Q: What does DFT-PBE give for MAX-phase Nb2CGa?
A: The near-Fermi-level density of states (DOS, window half-width ≈ 0.2 eV) is 0.447 states/eV per atom.

Task: estimate the GFN1-xTB (tight binding) result for B4N3As in Imm2 (remark: doubtful: it relaxed to a cell whose proportions differ from the given one's by over 8%).
Answer: near-Fermi-level density of states (DOS, window half-width ≈ 0.2 eV) 0.132 states/eV per atom

Q: What does PW91 give for Zr2NbO6 in Immm?
A: The near-Fermi-level density of states (DOS, window half-width ≈ 0.2 eV) is 0.631 states/eV per atom.

Q: What does DFT-PBEsol give for WReO6 in P4/mmm?
A: The near-Fermi-level density of states (DOS, window half-width ≈ 0.2 eV) is 0.165 states/eV per atom.

Q: What does PW91 give for InGaNAs in R3m (-2% uniaxial strain along [0001])?
A: The near-Fermi-level density of states (DOS, window half-width ≈ 0.2 eV) is 0.091 states/eV per atom.

Q: What does DFT-PBE give for YNb in Cm?
A: The near-Fermi-level density of states (DOS, window half-width ≈ 0.2 eV) is 1.343 states/eV per atom.

Q: What does r²SCAN+rVV10 give for Mn6PtNiN2 in P4/mmm?
A: The near-Fermi-level density of states (DOS, window half-width ≈ 0.2 eV) is 1.176 states/eV per atom.

Q: What does DFT (r2SCAN) give for AlSn in P-6m2 (-4.5% uniaxial strain along [0001])?
A: The near-Fermi-level density of states (DOS, window half-width ≈ 0.2 eV) is 0.352 states/eV per atom and the longitudinal stress in uniaxial tension (+) or compression (−) is -7.374 GPa.

Task: estimate the DFT-PBE result for GeMoCSn in Pmm2.
Answer: near-Fermi-level density of states (DOS, window half-width ≈ 0.2 eV) 0.499 states/eV per atom and average electron speed at the Fermi level 4.747 10⁵ m/s

Task: estimate the vdW-DF-C09 result for HfZrN2 in P4/mmm (+1% biaxial strain in the (100) plane).
Answer: near-Fermi-level density of states (DOS, window half-width ≈ 0.2 eV) 0.298 states/eV per atom and average electron speed at the Fermi level 10.49 10⁵ m/s

Task: estimate the DFT-PBE result for SnZr2CGe2 in I-4m2 (-1.5% biaxial strain in the (001) plane).
Answer: near-Fermi-level density of states (DOS, window half-width ≈ 0.2 eV) 0.430 states/eV per atom and mean biaxial stress (tension positive) -0.894 GPa

Q: What does DFT-PBE give for TiNbGe2Si2 in F222?
A: The near-Fermi-level density of states (DOS, window half-width ≈ 0.2 eV) is 0.288 states/eV per atom.

Task: estimate the DFT (r2SCAN) result for KCaWNbO6 in F-43m (at 5 GPa).
Answer: near-Fermi-level density of states (DOS, window half-width ≈ 0.2 eV) 0.227 states/eV per atom

Q: What does DFT-PBE give for Zn5STe4 in I4/mmm?
A: The near-Fermi-level density of states (DOS, window half-width ≈ 0.2 eV) is 0.288 states/eV per atom.

Task: estimate the DFT-PBEsol result for Mo2SbS2 in P21/m (-1% biaxial strain in the (001) plane).
Answer: near-Fermi-level density of states (DOS, window half-width ≈ 0.2 eV) 0.326 states/eV per atom, strain energy per atom 2.433 meV per atom and mean biaxial stress (tension positive) -1.964 GPa

Task: estimate the DFT-PBE result for BaSrRhO4 in I4mm.
Answer: near-Fermi-level density of states (DOS, window half-width ≈ 0.2 eV) 0.505 states/eV per atom and spin polarization ratio near the Fermi energy -46.55 %

Q: What does r²SCAN+rVV10 give for MnFe4 in Fmmm?
A: The near-Fermi-level density of states (DOS, window half-width ≈ 0.2 eV) is 0.636 states/eV per atom, the spin polarization ratio near the Fermi energy is 13.98 % and the maximum atom-resolved spin moment is 2.525 Bohr magnetons.

Task: estimate the DFT-PBE result for B1 iron monoxide (+1.12% shear strain between [110] and [001]).
Answer: near-Fermi-level density of states (DOS, window half-width ≈ 0.2 eV) 0.661 states/eV per atom, average electron speed at the Fermi level 3.091 10⁵ m/s, spin polarization ratio near the Fermi energy -99.52 %, maximum atom-resolved spin moment 3.462 Bohr magnetons, strain energy per atom 0.132 meV per atom and τ 0.357 GPa
As measured, FeO (Fm-3m) has an ordered moment of 4.03 μB (for Fe, for the composition Fe₀.₉₉O, at 8 K, by neutron diffraction, on a powder).

Task: estimate the DFT-PBE result for Hf5Al2C3 in R-3m (+1.5% biaxial strain in the (0001) plane, other dimensions held).
Answer: near-Fermi-level density of states (DOS, window half-width ≈ 0.2 eV) 0.266 states/eV per atom, strain energy per atom 7.923 meV per atom and mean biaxial stress (tension positive) 5.514 GPa

Q: What does LDA (VWN) give for distrontium nitride in R-3m (+2.4% uniaxial strain along [0001], other dimensions held)?
A: The near-Fermi-level density of states (DOS, window half-width ≈ 0.2 eV) is 0.312 states/eV per atom and the average electron speed at the Fermi level is 4.781 10⁵ m/s.

Task: estimate the DFT-PBE result for delafossite PdCoO2 in R-3m (+2.4% uniaxial strain along [11-20], other dimensions held) (remark: doubtful).
Answer: near-Fermi-level density of states (DOS, window half-width ≈ 0.2 eV) 0.220 states/eV per atom

Q: What does DFT-PBE give for Sr2ZrRuO6 in I4/m?
A: The near-Fermi-level density of states (DOS, window half-width ≈ 0.2 eV) is 0.273 states/eV per atom, the spin polarization ratio near the Fermi energy is -99.19 % and the maximum atom-resolved spin moment is 1.094 Bohr magnetons.

Task: estimate the TPSS result for NaCl-type argentous fluoride (-1.2% uniaxial strain along [001]) (remark: doubtful).
Answer: near-Fermi-level density of states (DOS, window half-width ≈ 0.2 eV) 0.188 states/eV per atom

Task: estimate the DFT-PBE result for FeCoPtNi in Pmmm (+2% biaxial strain in the (001) plane, other dimensions held).
Answer: near-Fermi-level density of states (DOS, window half-width ≈ 0.2 eV) 0.761 states/eV per atom, average electron speed at the Fermi level 3.506 10⁵ m/s, spin polarization ratio near the Fermi energy -55.51 %, maximum atom-resolved spin moment 2.949 Bohr magnetons, strain energy per atom 12.93 meV per atom and mean biaxial stress (tension positive) 8.234 GPa

Task: estimate the optB88-vdW result for Zr3Nb3C4 in P3m1 (remark: doubtful).
Answer: near-Fermi-level density of states (DOS, window half-width ≈ 0.2 eV) 0.598 states/eV per atom

Q: What does GFN1-xTB (tight binding) give for Ge5Si2C in P3m1?
A: The near-Fermi-level density of states (DOS, window half-width ≈ 0.2 eV) is 0.160 states/eV per atom.

Q: What does DFT-PBE give for tungsten(VI) sulfide in Pm-3m?
A: The near-Fermi-level density of states (DOS, window half-width ≈ 0.2 eV) is 0.649 states/eV per atom and the average electron speed at the Fermi level is 5.117 10⁵ m/s.

Task: estimate the revPBE result for Cd2Si2As3Br3 in Cm.
Answer: near-Fermi-level density of states (DOS, window half-width ≈ 0.2 eV) 0.160 states/eV per atom

Q: What does DFT-PBEsol give for Cr2CGe MAX phase?
A: The near-Fermi-level density of states (DOS, window half-width ≈ 0.2 eV) is 0.977 states/eV per atom and the maximum atom-resolved spin moment is 0.000 Bohr magnetons.

Task: estimate the optB88-vdW result for MoN in F-43m.
Answer: near-Fermi-level density of states (DOS, window half-width ≈ 0.2 eV) 1.044 states/eV per atom and average electron speed at the Fermi level 3.840 10⁵ m/s

Task: estimate the DFT-PBEsol result for LaFePtSn2 in I-4m2.
Answer: near-Fermi-level density of states (DOS, window half-width ≈ 0.2 eV) 0.927 states/eV per atom, spin polarization ratio near the Fermi energy -47.19 % and maximum atom-resolved spin moment 2.478 Bohr magnetons

Q: What does rev-vdW-DF2 give for HgB2CSn in Pmn21 (on the lattice of HgB2CGe)?
A: The near-Fermi-level density of states (DOS, window half-width ≈ 0.2 eV) is 0.306 states/eV per atom.